Calculated properties

At the MACE-MPA-0 (machine-learned potential) level, CdCuSn<sub>2</sub>O<sub>6</sub> (R3) shows a lowest Γ-point phonon frequency excluding acoustic modes (imaginary reported as negative) of 100.8 cm-1.
According to HSE06+D3(BJ), Al<sub>3</sub>PAs<sub>2</sub> (P3m1) (applied [11-20]–[0001] shear of +4.5%) has a calculated min. direct gap of 2.748 eV.
According to r2SCAN, rock salt ZrN (Fm-3m) has a density of states within about 0.2 eV of the Fermi energy of 0.327 states/eV per atom and an average Fermi velocity of 10.38 10⁵ m/s.
According to r2SCAN, LiGaSiO<sub>4</sub> (C2/m) has a density of 4.256 g cm⁻³, a ⟨d<sub>NN</sub>⟩ of 1.731 Å, an a of 9.816 Å, a b lattice parameter of 5.644 Å, a lattice parameter c of 4.754 Å and a β angle of the conventional unit cell of 90.42 °.
At the PET-OMat-S (machine-learned potential) level, NaLiCu<sub>2</sub>Te<sub>2</sub> (P-3m1) (remark: without LO-TO splitting) shows an ω<sub>max</sub>(Γ) of 294 cm-1.
At the MACE-MPA-0 (machine-learned potential) level, Cd4InGaO6 (P2/m) (remark: without LO-TO splitting) shows an ω<sub>max</sub>(Γ) of 420 cm-1.
According to r2SCAN+D3(BJ), ordered MoSe<sub>0.5</sub>Te<sub>1.5</sub> (Pm) has an E<sub>f</sub> of -0.37 eV atom⁻¹.
According to LDA, Sr2TiRuO6 (P4/mmm) has a density of states within about 0.2 eV of the Fermi energy of 0.382 states/eV per atom.
At the PBE level, Cd4SnSiO8 (F-43m) shows a G<sub>H</sub> of 35.44 GPa, an E<sub>VRH</sub> of 97.56 GPa, an elastic stiffness c11 of 172.3 GPa, an elastic stiffness c12 of 111.0 GPa and an elastic stiffness c44 of 39.02 GPa.
At the r2SCAN level, KBiSn2O6 (P4/mmm) shows an electron effective mass m* of 0.37 m_0.
At the PBEsol level, Hf<sub>4</sub>CoIr<sub>3</sub>Sb<sub>4</sub> (P-43m) shows an elastic stiffness c44 of 80.49 GPa, a Poisson's ratio (Hill) of 0.295, a speed of sound (longitudinal, polycrystalline) of 4.610 km/s, an isotropic aggregate V<sub>S</sub> of 2.485 km/s and a Debye temperature Θ<sub>D</sub> from the average sound velocity of 304.9 K.
According to GW (G0W0@PBE), CsCl-type CsBr (Pm-3m) has a calculated E<sub>gap</sub> of 6.94 eV. Experimentally, CsBr (Pm-3m) has a band gap of 7.3 eV (CsCl type, mostly low-temperature values).
At the r2SCAN+D3(BJ) level, KLiSe (P4/nmm) (+0.8% uniaxial strain along [100]) shows an atomic volume of 23.7 Å³/atom. In experiments on unstrained KLiSe (P4/nmm), the volume is 24.62 Å³/atom (diffraction).
According to PET-OMAD-S (machine-learned potential), hexagonal WNbTe₄ (P6̄m2) (remark: doubtful: it includes the strain energy of another functional's geometry) has an E<sub>f</sub> of -0.25 eV atom⁻¹.
At the PET-OMat-S (machine-learned potential) level, MoAs<sub>2</sub> (Pa-3) shows an E<sub>f</sub> of 0.38 eV atom⁻¹.
At the r2SCAN level, Hf<sub>4</sub>Ni<sub>7</sub>Ge<sub>6</sub> (Im-3m) (ε_[001] = +0.8%, uniaxial) shows an atomic volume of 14.2 Å³/atom.
At the WC level, ScGa2AlN4 (P3m1) (at 8 GPa) shows an atomic volume of 11.6 Å³/atom.
According to PBEsol, an atomically thin sheet of SnS<sub>2</sub> (in-plane strain: +3%, biaxial) has an ionization potential of 7.02 eV.
At the PBEsol level, Ba<sub>2</sub>ZrTiO<sub>6</sub> (Fm-3m) (under biaxial strain of +2% in the (001) plane) shows a calculated E<sub>gap</sub> of 2.24 eV. In experiments on unstrained Ba2ZrTiO6 (alloy, Pm-3m), the band gap is 3.3 eV (diffuse reflectance).
At the PBEsol level, TiNiSi<sub>2</sub> (P4/mmm) (under biaxial strain of -3% in the (001) plane) shows an atomic volume of 12.0 Å³/atom.
According to SCAN, Mg<sub>4</sub>HfSiO<sub>8</sub> (F-43m) has an atomic volume of 10.3 Å³/atom.
At the PBEsol level, ScTaIn2As2 (F222) shows a density of 8.913 g cm⁻³, a ⟨d<sub>NN</sub>⟩ of 2.787 Å, an a of 5.310 Å, a b lattice parameter of 9.106 Å, a lattice parameter c of 9.330 Å and an In-site bond length averaged over the 10 nearest neighbours of 2.945 Å.
At the PBEsol level, Cu<sub>2</sub>GaAlO<sub>4</sub> (P-3m1) (under biaxial strain of -1% in the (0001) plane) shows an a of 2.882 Å, a lattice parameter c of 11.41 Å, a density of 5.820 g cm⁻³, a ⟨d<sub>NN</sub>⟩ of 1.874 Å, a minimum first-shell distance around Al of 1.919 Å and a largest Al–ligand distance in the first coordination shell of 1.919 Å.
According to PBEsol, NaLiW<sub>2</sub>O<sub>4</sub> (C2/m) (ε_[010] = +4.5%, uniaxial) has a calculated E<sub>gap</sub> of 0.00 eV.